Within HSE06, needle-like HfSrSe3 is found to have a calculated band-gap energy of 1.77 eV.
Within r2SCAN, Ta19O20 in Cmmm is found to have a mean atomic volume of 12.4 A^3/atom.
V7ZnO16 in P-4 was studied in r2SCAN+U (remark: the magnetic order is undecided), where its maximum magnetic moment on an individual atom equals 0.83 μB, its saturation magnetisation μ_0M_s equals 0.18 T and its energy gain of the FM state over the most stable alternative spin configuration equals 0.0 meV per magnetic atom.
Within r2SCAN+rVV10, SnCs6O in R3m is found to have a mean atomic volume of 53.9 A^3/atom.
Within PBEsol, NaHf2N3 in P-3m1 is found to have a mean atomic volume of 12.4 A^3/atom.
Within r2SCAN, Zr16N17 in P-3m1 is found to have a theoretical density of 6.85 g/cc, a ΔE vs. competing phases of 68 meV atom⁻¹, an atomisation energy per atom of 7.08 eV per atom and an electronic DOS g(EF) of 0.29 per eV per atom.
In2Hf3N4 in P-3m1 was studied in r2SCAN, where its enthalpy of formation equals -1.29 eV per atom.
Hf3Sr4Ba2O10S2 in I4/mmm was studied in a learned potential, harmonic, on a structure that the potential relaxed and DFT didn't, where its minimum optical mode frequency at Γ from a machine-learning force field (MLFF, imaginary modes negative) equals 35 cm-1, its MLIP highest zone-center phonon frequency without the non-analytical correction equals 718 cm-1, its lowest phonon frequency at cell-doubling wavevectors from a machine-learning potential (negative if imaginary) equals -83 cm-1, its frequency of the most unstable phonon mode with a machine-learned interatomic potential (negative, or 0 if all modes are stable) equals -83 cm-1 and its highest phonon wavenumber calculated with a machine-learning force field equals 826 cm-1.
Sc2HTe in P4/nmm was studied in r2SCAN+rVV10, where its mean atomic volume equals 19.1 A^3/atom.
Within r2SCAN+U+rVV10, V2SrF12 in C2/c (spin-restricted) is found to have an enthalpy of formation of -3.11 eV per atom.
Within r2SCAN, SnZn3Cu2Ni2 in Pn-3m is found to have a net spin moment of 0.00 Bohr magnetons per atom.
Within HSE06, ordered BaTe0.5Se2.5 in Pmmn is found to have a calculated min. direct gap of 1.96 eV and a calculated band gap with SOC of 1.92 eV.
CsBa2Mo2ReO12 in C2/c was studied in HSE06, where its calculated band-gap energy equals 4.71 eV.
a (1 0 1)-oriented Hf22UMgO24N16 surface in P1 was studied in r2SCAN (remark: may be polar), where its surface energy σ equals 1.36 J/m².
a (0 4 1)-oriented Cu2Pd5Si surface in Pbam was studied in r2SCAN, where its surface energy σ equals 1.56 J/m².
Within r2SCAN+D4, Lu2S3 in R-3m is found to have an enthalpy of formation of -2.25 eV per atom.
Within r2SCAN+rVV10 (on a learned potential's structures, which DFT didn't relax again where its forces were small, with any size correction from that potential's own relaxations), InTlCl2 in P213 is found to have a 3D percolation barrier for vacancy-mediated Cl migration of 0.43 eV.
Within r2SCAN+D4, Hf3Lu4S12 in C2/m is found to have a shear modulus μ of 22 GPa and a Young's modulus of 56 GPa.
Within r2SCAN, Co2Ni2Ga3 in R3 is found to have a calculated band-gap energy of 0.00 eV.
MgZn3Te4 in I-42m was studied in HSE06, where its calculated min. direct gap equals 2.46 eV and its calculated band gap with SOC equals 2.16 eV. Measurements on MgZn3Te4 (alloy, F-43m) find a band gap of 2.4 eV (UV-vis-NIR transmittance).
Interstitial H in PdAu17In36 in P4/mmm was studied in r2SCAN, where its Eb of one added H atom equals -0.73 eV, its excess volume of the cell with one added H atom over the pristine cell equals 2.2 Å3 and its change in total cell magnetisation on addition of one hydrogen atom equals 0.00 μB.
Within r2SCAN, Co7Ti4Si4 in P-4m2 is found to have a calculated band-gap energy of 0.00 eV.
Within r2SCANh, SnBe6Zn6CuS14 in P1 is found to have an enthalpy of formation of -0.95 eV per atom.
a (1 1 0)-oriented WSi surface in P4/nmm (slab: large) was studied in RPBE, where its energy of carbon adsorption with the revised Perdew–Burke–Ernzerhof (RPBE) functional equals 1.48 eV, its energy of oxygen adsorption with the revised Perdew–Burke–Ernzerhof (RPBE) functional equals -0.72 eV and its DFT-RPBE ΔΔE_ads(C − O) equals 2.20 eV.
a (1 0 -1)-oriented ZrAgCsS3 surface in P21/m was studied in r2SCAN+rVV10, where its ionization energy equals 2.12 eV.
Within r2SCAN+U, NiCr3Ru4B8O24 in R-3 is found to have a theoretical density of 5.03 g/cc and a ΔE vs. competing phases of 10 meV atom⁻¹.
Ti2HfAgS6 in P-31m was studied in r2SCAN, where its theoretical density equals 4.72 g/cc, its ΔE vs. competing phases equals 23 meV atom⁻¹, its atomisation energy per atom equals 5.05 eV per atom and its electronic DOS g(EF) equals 0.39 per eV per atom.
Within r2SCAN+rVV10, Cs8(SH)4(SeH)3F in Pm is found to have a bulk modulus of 15 GPa.
Within RPBE, a (1 0 -1)-oriented IrY3Te2 surface in C2/m is found to have an energy of fluorine adsorption with the revised Perdew–Burke–Ernzerhof (RPBE) functional of -1.89 eV.
a (1 0 0)-oriented WO3 surface in Fd-3m (on: cation) was studied in r2SCAN+U, where its NH3 adsorption energy at a metal or metalloid cation site equals -1.87 eV.
Within r2SCAN, a (0 0 1)-oriented HfYKS4 surface in Pmma is found to have a surface energy σ of 0.19 J/m².
Within r2SCAN, a (1 1 2)-oriented VZr2YO8 surface in I-42m is found to have a surface energy σ of 1.29 J/m².